DFT results

Ba2 Ge1 Pb1 Zn2 in Amm2
functional: SevenNet-l3i5 (machine-learned potential)
V/N: 31 A^3/atom

Li3 S3 Sc2 Te3 Y1 in P31m, under biaxial strain of +1.6% in the (10-10) plane
functional: HSE
computed lowest direct bandgap: 2.374 eV
E(ε) − E(0): 3.349 meV per atom
avg. in-plane stress (+ = tension): 1.339 GPa

F1 O1 Pr1 in P4/nmm
functional: HSE
max. atomic spin moment ms: 1.902 μ_B

SrCaAu2Ga2 in P-3m1
functional: r²SCAN+D3(BJ)-ATM+SOC
V/N: 23 A^3/atom

Rb2Na2SeTe in P4mm
functional: GGA-PBEsol
V/N: 33 A^3/atom

CuAg2C3N3S3 in Cm, +3.6% biaxial strain in the (001) plane
functional: HSE
computed lowest direct bandgap: 3.429 eV
E(ε) − E(0): 6.762 meV per atom
avg. in-plane stress (+ = tension): 1.297 GPa

Al1 B4 N5 in Imm2
functional: PET-OMat-S (machine-learned potential)
G_VRH: 255.0 GPa
polycrystalline Young's modulus (Hill): 600.1 GPa
VRH Poisson's ratio: 0.176
estimated Vickers hardness (empirical correlation): 38.51 GPa
longitudinal sound velocity vl (polycrystalline): 13.76 km/s
transverse sound velocity vt of the polycrystalline aggregate: 8.623 km/s

Ir2CuZn in P4mm, +0.75% uniaxial strain along [100]
functional: GGA-PBEsol
frequency of the lowest Γ-point optical mode (negative values denote imaginary frequencies): 112.4 cm⁻¹

Al4 Cu2 Ir1 Ru1 in P3m1
functional: r²SCAN+SOC
electronic DOS in a window of about ±0.2 eV centered on the Fermi energy: 0.430 states/eV per atom

Hg2Zn3S2Te3 in R3m
functional: SG4
V/N: 27 A^3/atom

Cd1 Hg1 S3 Te2 Zn3 in Cm
functional: PET-OMat-S (machine-learned potential)
bulk modulus: 50 GPa

CrB-type scandium monosilicide
functional: r²SCAN
a-axis length: 3.992 Å
b-axis lattice constant: 9.891 Å
lattice constant c: 3.664 Å
ρ: 3.353 g/cm^3
mean NN distance: 2.600 Å
average distance d_avg from Si to the 2 nearest atoms: 2.431 Å
experiment: a = 3.988, b = 9.882, c = 3.659 Å (powder, experimental cell quoted from ICSD 42946, on the paper's own axes), density = 3.36 g/cm³ (CrB type)

Al1 B1 N1 P1 in Pmm2, under biaxial strain of -2% in the (010) plane
functional: r²SCAN+D4
computed bandgap: 0.0 eV

SrMoAsO6 in P312
functional: r²SCAN
electronic DOS in a window of about ±0.2 eV centered on the Fermi energy: 0.292 states/eV per atom

Cu1 Ru4 Ta3 in Pmmm, ε = +4.5% along [001], all other strain components zero
functional: GGA-PBEsol
frequency of the lowest Γ-point optical mode (negative values denote imaginary frequencies): 75.20 cm⁻¹

Al1 C3 Cr6 Ga2 in C2/m
functional: PBEsol+DMFT
largest persistent d-electron local moment in the paramagnet: 0.500 μ_B
largest equal-time local magnetic moment of any d shell: 1.971 μ_B
quasiparticle mass enhancement: 1.439

Ga3 Mg3 Pt2 Zn1 in P-62m
functional: PET-MAD-S 1.6 (machine-learned potential)
G_VRH: 50.27 GPa
polycrystalline Young's modulus (Hill): 127.0 GPa
second-order elastic constant C11: 179.6 GPa
second-order elastic constant C12: 61.99 GPa
second-order elastic constant C13: 57.77 GPa
second-order elastic constant C33: 112.4 GPa

gallium orthoniobate in I-4
functional: r²SCAN
frequency of the lowest Γ-point optical mode (negative values denote imaginary frequencies): 14.54 cm⁻¹

InGaSSe in P3m1
functional: PBEsol on HSE06 bands + spin-orbit coupling
electron mobility averaged over all directions at 300 K: 542.9 cm²/Vs
basal-plane electron mobility at 300 K: 504.9 cm²/Vs
electron mobility along the c axis at 300 K: 618.9 cm²/Vs
average in-plane electron mobility at 300 K (strain plane): 504.9 cm²/Vs
electron mobility μe normal to the strain plane at 300 K: 618.9 cm²/Vs
isotropically averaged hole mobility (T = 300 K): 75.50 cm²/Vs

Ag1 Ba1 Ge3 in I4mm
functional: r²SCAN+SOC
electronic DOS in a window of about ±0.2 eV centered on the Fermi energy: 0.232 states/eV per atom

F6 Mn1 Pb1 in R-3
functional: HSEsol
V/N: 16 A^3/atom

Sr2CoZnO2Se2 in P3m1
functional: BLYP
remark: not the ground state; doubtful: the gap is so narrow that the bands may be inverted
CBM effective mass: 2.23 m₀

C2 Nb3 Sn2 Ti1 in P3m1
functional: PET-OMAD-S (machine-learned potential)
frequency of the lowest Γ-point optical mode (negative values denote imaginary frequencies): 72.49 cm⁻¹

Au2 Hf1 in P6/mmm, with the lattice vectors of HfCu2
functional: DFT-LDA
electronic DOS in a window of about ±0.2 eV centered on the Fermi energy: 0.439 states/eV per atom
avg. Fermi velocity vF: 6.301 10⁵ m/s

K2NiF4-type calcium orthosilicate
functional: GGA-PBEsol
remark: without LO-TO splitting
highest phonon wavenumber at q = 0 (without LO–TO splitting): 737 cm⁻¹

Ca2 O6 Pt1 Ti1 in I4/m
functional: GGA-PBEsol
remark: doubtful
average high-frequency dielectric constant: 7.203
direction-averaged n(0): 2.684

Co1 Cu2 Ni3 in P3m1
functional: MACE-MPA-0 (machine-learned potential)
bulk modulus: 183 GPa

Al2 S1 Se1 Te1 in Cc
functional: evGW@r²SCAN
computed bandgap: 4.1 eV

Bi1 Ga1 Mg2 O6 in R3
functional: r²SCAN
frequency of the lowest Γ-point optical mode (negative values denote imaginary frequencies): 180.2 cm⁻¹

Al2 As3 Ga3 N2 in R3m, with the lattice vectors of Ga3Al2N2P3
functional: GGA-PBEsol
frequency of the lowest Γ-point optical mode (negative values denote imaginary frequencies): 33.43 cm⁻¹

OsO2 in P42/mnm, +3.6% shear strain between [110] and [001]
functional: HSE
computed bandgap: 0.0 eV

Mg1 S3 Zn2 in P3m1
functional: GGA-PBEsol
remark: without LO-TO splitting
highest phonon wavenumber at q = 0 (without LO–TO splitting): 380 cm⁻¹